Computed values

In₂MgN₄Sn (Pmm2) by WC -> volume 14.5 Å³/atom
NbO₆VZn (Cm), uniaxial [100] strain of +1% by PBEsol -> volume 11.6 Å³/atom
MgIn2HfO6 (R-3), on the lattice of MgLa2HfO6 by HSE06 -> calculated band gap 3.38 eV
Hg₂SSn₂Te₃ (Pmmm) by HSE12s -> calculated band gap 0.00 eV
BaHMgN (P6₃mc) by PET-MAD-S 1.6 (machine-learned potential) -> lowest optical phonon at the zone centre (negative if imaginary) 55.24 cm⁻¹
CSi₄Sn (Imm2), -3.6% (001) biaxial strain, out-of-plane dimension fixed by r2SCAN -> density of states within about 0.2 eV of the Fermi level 0.190 states/eV per atom, energy relative to the unstrained cell 36.97 meV/atom, mean in-plane stress, positive in tension -9.215 GPa
NbRu5NiAl5 (I-4m2) by HSE06 -> elastic constant C33 396.6 GPa, elastic constant C44 119.0 GPa, Poisson's ratio (Hill average) 0.263, longitudinal speed of sound in a polycrystal 6.916 km/s, transverse speed of sound in a polycrystal 3.924 km/s, elastic Debye temperature 547.6 K
Fe3Si2 (R-3m), -2.25% biaxial strain in the (0001) plane, other dimensions held by PBEsol -> mean distance to the nearest neighbour 2.344 Å, shortest distance from Si to its first shell of neighbours 2.339 Å, longest distance from Si to its first shell of neighbours 2.439 Å
Co₃IrZr₂ (R-3m) by N12 (remark: doubtful: it includes the strain energy of another functional's geometry) -> energy of formation -0.50 eV/atom
tellurium dioxide (Aea2) by rev-vdW-DF2 -> volume 14.0 Å³/atom; vs expt.: TeO2 (P41212): volume 14.70 Å³/atom (diffraction)
BaBiCuTe₃ (Cmcm) by PBEsol -> onset of strong absorption (10 per μm) 1.407 eV, reflectance at 589 nm 50.30 %, refractive index at 589 nm 5.149, extinction coefficient at 589 nm 1.905, refractive index at 193 nm 1.138, extinction coefficient at 193 nm 1.909
Hf₂NbSb (P4/mmm) by PET-OMat-S (machine-learned potential) -> elastic constant C44 58.62 GPa, Poisson's ratio (Hill average) 0.291, longitudinal speed of sound in a polycrystal 4.250 km/s, transverse speed of sound in a polycrystal 2.308 km/s, elastic Debye temperature 278.4 K
IrMoSi (P-62m) by PBEsol -> density of states within about 0.2 eV of the Fermi level 0.886 states/eV per atom
BrLaO₂Sn (Fmm2) by PBEsol -> energy of formation -2.40 eV/atom
As₆Cu₆Hf₂Ta (P-31m) by WC -> density of states within about 0.4 eV of the Fermi level 0.355 states/eV per atom
CuFeGa₂Ir₂Ti₂ (I-4) by PBEsol -> volume 13.4 Å³/atom
In5P3As2 (C2) by r2SCAN -> energy of formation -0.38 eV/atom
1T-niobium disulfide by LDA (remark: doubtful: it includes the strain energy of another functional's geometry) -> energy relative to the R3m structure 25.55 meV/atom
La₂SbSe (Imma) by PBEsol -> density 6.512 g/cm³, mean distance to the nearest neighbour 3.100 Å, lattice constant a 8.853 Å, lattice constant b 12.50 Å, lattice constant c 8.822 Å
AgBSe₂ (I-42d) by PET-OMat-S (machine-learned potential) -> lowest optical phonon at the zone centre (negative if imaginary) 13.39 cm⁻¹
Co₄FeNi₈ (C2/m), P = 4 GPa by r2SCAN -> volume 10.5 Å³/atom
HgS₃SeZn₃ (Amm2) by PBEsol -> volume 21.5 Å³/atom
MoWSi4 (P4/nmm), +2% biaxial strain in the (001) plane by r2SCAN -> density of states within about 0.4 eV of the Fermi level 0.097 states/eV per atom, energy relative to the unstrained cell 16.49 meV/atom, mean in-plane stress, positive in tension 9.580 GPa
Se₈Sn₃Ti, 2D form by HSE06 -> ionization energy 6.25 eV
AsLa₄Te₃ (Cmmm) by PET-MAD-S 1.6 (machine-learned potential) -> lowest optical phonon at the zone centre (negative if imaginary) 52.04 cm⁻¹
C₁₀H₆Cl₂AuI₄N₂ (P-1), biaxially strained by -1% in the (001) plane by rVV10 -> calculated band gap 0.00 eV
As₂CrSe₆ (R3) by HSE06 -> density of states within about 0.2 eV of the Fermi level 0.201 states/eV per atom, spin polarisation near the Fermi level 98.48 %, largest spin moment on one atom 3.077 μB
Au₃La₂O₆Y (C2/m) by SevenNet-l3i5 (machine-learned potential) -> bulk modulus 102 GPa
hexachlorobenzene (C₆Cl₆) by r²SCAN+D4+SOC -> mean electron mass 0.82 m_e
AlN₄Sc₂Y (Cm) by optB88-vdW -> mean electron mass 0.28 m_e
Co₄FePt (P6/mmm), applied [0001]–[11-20] shear of +3% by optB88-vdW -> net moment 1.62 μB/atom
Ca2LaPt2PdCd3 (Amm2) by PBEsol (remark: doubtful: the result may have an error that comes from the set-up or the analysis) -> mean distance from the Cd site to its first shell of neighbours 3.007 Å